Computed values

Experimentally, CrSi2 (P6222) has a highest zone-centre phonon of 456 cm⁻¹ (the highest Raman-active mode, at 295 K, by Raman spectroscopy, on a single crystal). HSE06 hybrid DFT gives C40 CrSi2 (P6_222, hexagonal) (-1% biaxial strain parallel to (0001)) (remark: without LO-TO splitting) a highest phonon wavenumber at q = 0 (without LO–TO splitting) of 518 cm^-1. SevenNet-l3i5 (machine-learned potential) gives LuYO3 (P2/m) a shear modulus (VRH average) of 39.96 GPa, a Hill-averaged Young's modulus of 109.8 GPa, a maximum zone-centre vibrational frequency of the computational cell of 588.1 cm^-1, a Poisson's ratio from the Hill-averaged bulk and shear moduli of 0.374, a longitudinal sound speed in the polycrystalline material of 5.058 km s⁻¹ and a S-wave velocity of the polycrystalline material of 2.268 km s⁻¹. r2SCAN+SOC predicts that ordered In0.25Al0.75P0.5As0.5 (Amm2, orthorhombic) has a heat of formation of -0.59 eV/atom. HSE06 hybrid DFT predicts that In2NiZr6 (P-62m, hexagonal) has a calculated E_gap of 0.00 eV. DFT (PBEsol) gives AlCuPtRu (Pmmm, orthorhombic) a lowest optical-branch frequency at the BZ center (negative for an imaginary mode) of 94.90 cm^-1. SevenNet-l3i5 (machine-learned potential) predicts that Sr5CaMg2Ag4 (I4/mmm) has a heat of formation of -0.20 eV/atom. DFT-LDA predicts that PbB2Se3S (C2, monoclinic) has a heat of formation of -0.29 eV/atom. MACE-MPA-0 (machine-learned potential) predicts that YCr2SiP (I4mm) (remark: not the ground state; without LO-TO splitting) has a highest phonon wavenumber at q = 0 (without LO–TO splitting) of 318 cm^-1. DFT (PBEsol) gives ZnAg2Cl4 (I-4, tetragonal) an average high-frequency dielectric constant of 3.592, a long-wavelength index of refraction (isotropic average) of 1.895 and a Δn (ne − no) of -0.028. DFT-LDA gives ZnTaTiC (R3m, rhombohedral) an electronic DOS in a window of about ±0.2 eV centered on the Fermi energy of 0.676 states/eV per atom and a mean carrier speed at the Fermi energy of 3.038 10⁵ m/s. HSE06 hybrid DFT predicts that Sn2NiFeNb2 (I-42d, tetragonal) has a calculated E_gap of 0.65 eV. SevenNet-l3i5 (machine-learned potential) gives PtNi (R-3m, rhombohedral) a volume per atom of 14.3 Å³ per atom. r2SCAN meta-GGA predicts that In3BAsSb3 (R3m, rhombohedral) (remark: without LO-TO splitting) has a highest phonon wavenumber at q = 0 (without LO–TO splitting) of 523 cm^-1. HSE06 hybrid DFT predicts that Zn3HfIn2 (P4/mmm, tetragonal) has a heat of formation of 0.04 eV/atom. r2SCAN0+SOC predicts that InKRb2I4 (P2/m, monoclinic) has a volume per atom of 47.0 Å³ per atom. r2SCAN meta-GGA predicts that PtCoGe2Si2 (R-3m, rhombohedral) (same cell size and shape as CoNiGe2Si2) has a phonon-limited basal-plane resistivity at 300 K of 11.43 micro-ohm cm, a phonon contribution to the c-axis resistivity at 300 K of 16.75 micro-ohm cm, an electron-phonon coupling constant λ of 0.298 and an average distance an electron travels between collisions at 300 K of 13.99 nm. HISS predicts that CaMn2P2 (P-3m1) (+1.5% uniaxial strain along [0001]) (remark: doubtful) has a volume per atom of 21.4 Å³ per atom. Experiment gives NbB2 (P6/mmm) a formation enthalpy of -255.9 kJ/mol (298 K, fluorine bomb calorimetry). DFT (PBEsol) predicts that AlB2-type NbB2 (P6/mmm, hexagonal) has a heat of formation of -0.79 eV/atom. mBEEF predicts that CuAu-I Ga0.5Al0.5As has a volume per atom of 22.7 Å³ per atom. r2SCAN meta-GGA predicts that Ca2AgZn3 (R-3m) has a phonon-limited basal-plane resistivity at 300 K of 13.74 micro-ohm cm, a phonon contribution to the c-axis resistivity at 300 K of 16.86 micro-ohm cm, an electron-phonon coupling constant λ of 0.403 and an average distance an electron travels between collisions at 300 K of 8.946 nm. PET-MAD-S 1.6 (machine-learned potential) predicts that PbSn2SiO8 (Imm2, orthorhombic) has a volume per atom of 11.5 Å³ per atom. PET-OMat-S (machine-learned potential) predicts that Al3Co4Si (Im-3m, cubic) has a heat of formation of -0.59 eV/atom. r2SCAN+D3(BJ) gives SnY (P2_1/m, monoclinic) an electronic DOS in a window of about ±0.4 eV centered on the Fermi energy of 0.508 states/eV per atom. WC predicts that TaGeAs (P3212) has an electronic DOS in a window of about ±0.4 eV centered on the Fermi energy of 0.433 states/eV per atom.